Computed values

SiGeO4 (P63mc)
functional: DFT (PBEsol)
remark: doubtful
V/N: 19.3 Å³/atom

InNi$_{2}$Sb (P4/mmm, #123)
functional: DFT (PBEsol)
computed bandgap energy: 0.00 eV

AlCuSSe (Pmm2, #25)
functional: DFT (r2SCAN)
directionally averaged hole effective mass (harmonic mean): 0.552 mₑ

ordered Cd$_{0.2}$Hg$_{0.8}$Se (I$\bar{4}$m2, #119)
functional: SevenNet-0+D3(BJ) (machine-learned potential)
V/N: 29.4 Å³/atom

MgBr$_{2}$ (magnesium dibromide) (R$\bar{3}$m, #166)
functional: PET-MAD-S 1.6+D3(BJ) (machine-learned potential)
incompressibility: 20 GPa

AgLa$_{2}$Zn (P4/mmm, #123)
functional: PET-OMat-S (machine-learned potential)
E$_{f}$: -0.31 eV per atom

LaV4Al8 (I4/mmm)
functional: DFT (PBE)
net magnetic moment μ: 0.00 Bohr magnetons per atom

wurtzite boron monophosphide
functional: DFT (PBE)
E$_{f}$: -0.46 eV per atom
experiment: BP (phase not stated): formation enthalpy -27.6 kcal/mol (298 K, crystalline, fluorine bomb calorimetry)

ordered Mg$_{0.5}$Zn$_{0.5}$O (P3m1, #156), at 7.5 gigapascals
functional: DFT (PBE)
V/N: 11.6 Å³/atom

ordered MoS$_{0.25}$Te$_{1.75}$ (Pm, #6)
functional: PBE0@PBE
computed E$_{g}$^dir: 1.851 eV

Zr2CN (R-3m), +0.5% biaxial strain in the (0001) plane
functional: RPBE
V/N: 12.9 Å³/atom

TaVN2 (Pmm2)
functional: PET-OMAD-S (machine-learned potential)
V/N: 9.6 Å³/atom

Hf$_{3}$N$_{8}$Sn$_{3}$ (R$\bar{3}$m, #166), (11$\bar{2}$0) plane strained biaxially by -2%
functional: PET-MAD-S 1.6 (machine-learned potential)
V/N: 12.8 Å³/atom

MgS$_{2}$ (P6$_{3}$/mmc, #194)
functional: DFT (r2SCAN)
computed bandgap energy: 1.37 eV

Pb2SSe (R-3m), +1.5% biaxial strain in the (0001) plane
functional: DFT (PBE)
remark: without LO-TO splitting
highest Γ-point phonon frequency: 180 cm-1

L10 CuNi, uniaxial strain ∥ [100]: +3%
functional: PET-MAD-S 1.6 (machine-learned potential)
strain-induced change in total energy: 5.092 meV per atom
axial stress under uniaxial loading (tensile positive): 4.672 GPa

HfTi3Si4 (Pm)
functional: DFT (PBE)
V/N: 15.5 Å³/atom

CdMnTe$_{2}$ (R$\bar{3}$m, #166)
functional: DFT (PBE)
E$_{f}$: -0.18 eV per atom

CuCrO$_{2}$ (copper(I) chromite) (C2/m, #12)
functional: DFT (PBE)
V/N: 11.0 Å³/atom
experiment: CuCrO2 (R-3m): volume 10.91 Å³/atom (diffraction)

C$_{2}$I$_{2}$SrZr (Cm, #8)
functional: DFT-LDA
density of states N(E) averaged over approximately E$_{F}$ ± 0.2 eV: 0.357 states/eV per atom

B$_{8}$FeMn (P2/m, #10)
functional: revPBE
remark: doubtful
density of states N(E) averaged over approximately E$_{F}$ ± 0.2 eV: 0.195 states/eV per atom
spin polarization near E$_{F}$: -10.77 %

Cu2CoMnO4 (I-4m2)
functional: DFT (PBE)
computed bandgap energy: 0.00 eV

CaO$_{2}$ (calcium dioxide) (I4/mmm, #139)
functional: DFT (r2SCAN)
computed E$_{g}$^dir: 3.647 eV

GeInO$_{7}$ScSi (P1, #1)
functional: SevenNet-l3i5 (machine-learned potential)
V/N: 12.6 Å³/atom

Sn2Mo2S7Se (P3m1), on the lattice of Sn2Ge2S7Se
functional: DFT-LDA
density of states N(E) averaged over approximately E$_{F}$ ± 0.4 eV: 0.479 states/eV per atom

F$_{2}$OSr$_{2}$ (Cmmm, #65)
functional: DFT (PBE)
remark: doubtful: it includes the strain energy of another functional's geometry
E$_{f}$: -3.16 eV per atom

ZnGa$_{2}$Se$_{4}$ (zinc selenogallate), ultrathin sheet, constrained to the ZnGa$_{2}$S$_{4}$ lattice
functional: DFT (PBEsol)
electron affinity χ: 3.52 eV

Pb$_{3}$Si$_{3}$Sn$_{2}$ (Pm, #6)
functional: DFT (PBE)
density of states N(E) averaged over approximately E$_{F}$ ± 0.2 eV: 0.415 states/eV per atom

Ge$_{2}$O$_{6}$Ti (C222, #21)
functional: DFT (PBEsol)
computed bandgap energy: 4.10 eV

AgF$_{6}$GaK$_{2}$ (Fm$\bar{3}$m, #225)
functional: DFT (PBEsol)
computed E$_{g}$^dir: 2.002 eV

ordered Mg$_{0.625}$Zn$_{0.375}$O (R3m, #160), -2.25% (0001) biaxial strain, out-of-plane dimension fixed
functional: PET-OMAD-S+D3(BJ) (machine-learned potential)
strain-induced change in total energy: 13.36 meV per atom
mean in-plane stress σ$_{∥}$ (positive = tensile): -10.55 GPa

ordered Si$_{0.5}$Ge$_{0.5}$ (R$\bar{3}$m, #166), uniaxial strain ∥ [11$\bar{2}$0]: +1%
functional: DFT (PBE)
c lattice constant: 19.39 Å
density: 3.761 g cm⁻³
mean nearest-neighbour distance: 2.398 Å
distance from germanium to the closest atom in its first coordination shell: 2.431 Å
longest Ge–X distance (X = first-shell neighbor): 2.496 Å
mean transverse strain ε$_{trans}$: -0.194 %